Calculated properties

Experiment gives GeS2 (P21/c) a formation enthalpy of -125 kJ/mol (at 298 K, by fluorine bomb calorimetry). r2SCAN gives germanium disulfide [#72] an E_form of -0.37 eV per atom.